CsSb₂S₄ [P-1]
functional: PBE0
calculated largest eigenvalue gap in the neighborhood of the Fermi level: 3.021 eV
calculated E_gap (HOMO-LUMO): 3.021 eV
experimental value: band gap 2.05 eV (experimental gap quoted from McCarthy and Kanatzidis)

Hg₃SeTe₂ (11-20) surface [P3m1], 6.8-Å-thick slab
functional: HSE06
ionization potential: 5.46 eV

SiC [R-3m], (11-20) surface, 6.1 Å film
functional: LDA
remark: doubtful
workfunction: 5.20 eV
experimental value: SiC (phase not stated): work function 3.5 eV (effective Richardson value, thermionic emission)

SiO₂, (0001) slab, thickness of about 7 Å, with substitution of the outermost O by Se
functional: PBE
electron affinity: 4.06 eV

ordered Sn₀.₅Ge₀.₅O₂ [I-4m2]
functional: vdW-DF-C09
conduction-band effective mass: 0.21 m₀

ordered Mo₀.₅W₀.₅Si₂ [Cmmm]
functional: SCAN
remark: doubtful: it includes the strain energy of another functional's geometry
E_form: -0.36 eV atom⁻¹

ScAgSn [P31m]
functional: r2SCAN+D3(BJ)-ATM
density of states within about 0.4 eV of the Fermi energy: 0.255 states/eV per atom

alpha-Sr2VO4 [I4/mmm]
functional: r2SCAN
a-axis length: 3.793 Å
unit-cell edge length c: 12.71 Å
mass density: 5.271 g/cm3
nearest-neighbor distance averaged over all atoms: 2.096 Å
min. internuclear distance: 1.897 Å
experimental value: a = 3.835, c = 12.565 Å (tetragonal K2NiF4-type, ceramic, powder diffraction)

TiBiScRuO₆ [R3]
functional: PBEsol
calculated E_gap: 1.07 eV

ordered K₂Se₀.₅S₀.₅ [P4/mmm]
functional: PBE
bulk modulus B0: 17 GPa

ordered BaSe₀.₇₅S₁.₂₅ [P1]
functional: LDA
E_form: -1.53 eV atom⁻¹

In2Ga5P7 [Imm2], neutral In vacancy, 28-atom cell
functional: r2SCAN
remark: doubtful: the moment doesn't fit the electron count, so bands are partly filled on this k-mesh
calculated largest eigenvalue gap in the neighborhood of the Fermi level: 1.215 eV
calculated E_gap (HOMO-LUMO): 0.000 eV

ordered MgSe₀.₇₅S₀.₂₅ [Pm-3m], Cl_S, 1-in-4 replacement
functional: LDA
remark: doubtful: it includes the strain energy of another functional's geometry
substitutional energy: 0.66 eV

HfVSi [P4/nmm], Al_Si, 1-in-8 replacement
functional: PBEsol
substitutional energy: 1.80 eV

ZrCuSiAs [P4/nmm], Ge substituting for As, 1 in 8
functional: PET-OMat-S (machine-learned potential)
substitutional energy: 0.52 eV

hcp Co [P63/mmc], (0001) surface, 15.9 Å film
functional: PBEsol
workfunction: 5.15 eV
experimental value: work function 5.2 eV (single crystal, (0001) face, angle-resolved photoemission)